First-principles data

Co$_{8}$Rh$_{5}$Ir$_{3}$ [P3m1] by vdW-DF-C09 => average DOS within approximately ±0.4 eV of the Fermi level 1.230 states/eV per atom, spin polarisation of the electronic states near the Fermi level -18.63 %, maximum local spin moment 1.700 Bohr magnetons
TaIr5Al4 [P4/mmm], Nb substituting for Ta, 1 in 4 by r²SCAN => cell length a 2.938 Å, length of lattice vector c 16.06 Å, mean dopant-site bond length (CN = 12) 2.866 Å, change in average atomic volume 0.041 %
AlGaPAs [P3m1], (11$\bar{2}$0) surface plane, 3.9 Å thin film by HSE => E$_{vac}$ − E$_{CBM}$ 3.5 eV
Cu$_{2}$NiCo$_{4}$ [R3m] by MACE-MPA-0 (machine-learned potential) => enthalpy of formation 0.1 eV per atom
H2FePO5 [C2/c] by optPBE-vdW (remark: not the ground state; doubtful) => computed largest energy gap near the Fermi level 0.237 eV
Al$_{2}$Pd$_{2}$La [P4/nmm], neutral antisite La on the Al sublattice (LaAl) (4-fold site), 30-atom supercell by r²SCAN+D3(BJ)-ATM => average DOS within approximately ±0.4 eV of the Fermi level 0.652 states/eV per atom
Al8P5Bi2As [Pm] by HSE => computed electronic band gap 0.6 eV
zirconium dioxide [Pbcn] by HISS => volume per atom 12 Å³ per atom [lab value: ZrO2 (P21/c): volume 11.74 Å³/atom (diffraction)]
GaNb$_{4}$Te$_{6}$Se$_{2}$ [Imm2], neutral antisite Nb on the Te sublattice (NbTe) (site 2 of 3), 26-atom supercell by HSE => average DOS within approximately ±0.4 eV of the Fermi level 0.280 states/eV per atom
Mo$_{3}$ZrS$_{7}$Te [P3m1], neutral Mo-site vacancy (VMo) (site 3 of 3), 36-atom supercell, referenced to the pure elements by r²SCAN+D3(BJ) => E$_{f}$ 6.3 eV
indium(III) sulfide [Fddd], (010) surface plane, 5.4 Å thin film by HSE => surface formation energy 0.1 J/m^2
CoSc$_{2}$As [Amm2] by HSE => average DOS within approximately ±0.4 eV of the Fermi level 0.190 states/eV per atom
In$_{2}$ScYN$_{4}$ [P2/m], neutral In-site vacancy (VIn) (site 1 of 2), 32-atom supercell, referenced to the pure elements by r²SCAN+D3(BJ) (remark: doubtful: it includes the strain energy of another functional's geometry) => E$_{f}$ 6.0 eV
AuPd$_{2}$Sc$_{3}$Mg$_{3}$ [P$\bar{6}$2m] by PET-OMat-S (machine-learned potential) => K$_{0}$ 78 GPa
Au3In [Pm-3m], neutral Au interstitial, 32-atom cell by N12-SX => average DOS within approximately ±0.4 eV of the Fermi level 0.245 states/eV per atom
IrLaSiN [P4/nmm] by HSE12s+SOC => average DOS within approximately ±0.4 eV of the Fermi level 0.251 states/eV per atom
InNi$_{4}$Ca$_{2}$Sb$_{3}$ [C222], Ba incorporated on the Ca sublattice (BaCa), 1 out of 6 by r²SCAN+SOC (remark: doubtful: it includes the strain energy of another functional's geometry) => ΔE$_{sub}$ 0.2 eV
CaCo2As2 [I4/mmm], (101) surface, 11.0 Å film by GGA-PBEsol => vacuum work function 4.6 eV
SnAu$_{3}$Sb$_{2}$ [Fmmm] by GGA-PBEsol => average DOS within approximately ±0.4 eV of the Fermi level 0.423 states/eV per atom, Hill-averaged shear modulus G$_{H}$ 21.79 GPa, Hill-averaged Young's modulus 60.59 GPa, Hill-averaged Poisson ratio 0.391, longitudinal sound velocity v$_{l}$ (polycrystalline) 3.225 km/s, polycrystalline transverse sound velocity 1.367 km/s
AlCo$_{2}$Ta$_{2}$Sb [I$\bar{4}$2d], (110) surface plane, 4.1 Å thin film by SevenNet-l3i5 (machine-learned potential) => surface formation energy 1.7 J/m^2
MgPd$_{2}$Y$_{3}$ [P4/mmm] by optPBE-vdW => volume per atom 24 Å³ per atom
CuPt$_{2}$Co$_{2}$ [Imm2] by GGA-PBEsol => longitudinal sound velocity v$_{l}$ (polycrystalline) 4.709 km/s, polycrystalline transverse sound velocity 2.190 km/s, Debye temperature from elastic wave velocities 314.9 K
Al$_{2}$Mo$_{5}$Ti [P$\bar{4}$m2], neutral antisite Al on the Ti sublattice (AlTi), 32-atom supercell by r²SCAN => average DOS within approximately ±0.4 eV of the Fermi level 0.572 states/eV per atom
InNiNb$_{4}$C$_{2}$ [P$\bar{6}$m2] by HISS => average DOS within approximately ±0.4 eV of the Fermi level 0.334 states/eV per atom
V3B2 [P4/mbm] by HSE12s => average DOS within approximately ±0.4 eV of the Fermi level 0.247 states/eV per atom
Ba$_{6}$Se$_{4}$S [C2/m] by GGA-PBEsol => enthalpy of formation -1.8 eV per atom
Ca3RhCu [Pmmn], (001) surface, 6.5 Å film by r²SCAN+SOC (remark: doubtful) => average DOS within approximately ±0.2 eV of the Fermi level 0.294 states/eV per atom
Al2SeSTe [Cc] by PET-OMAD-S+D3(BJ) (machine-learned potential) => polycrystalline transverse sound velocity 2.367 km/s, Debye temperature from elastic wave velocities 267.1 K
Ni$_{4}$PtCo$_{2}$ [Imm2], (010) surface plane, 8.7 Å thin film by GGA-PBEsol => net magnetic moment μ 1.0 μ_B/atom
Ti$_{3}$ZrSi$_{4}$O$_{16}$ [C2] by MACE-MPA-0+D3(BJ) (machine-learned potential) => volume per atom 9 Å³ per atom
In$_{2}$TeMoO$_{8}$ [Cmmm], (010) surface plane, 3.5 Å thin film by mBEEF (remark: doubtful: the cell's symmetry or starting geometry may have kept it from a lower structure) => computed electronic band gap 0.0 eV
Al$_{5}$Cu$_{4}$Ni [P4/mmm], (101) surface plane, 11.6 Å thin film by r²SCAN => surface formation energy 1.6 J/m^2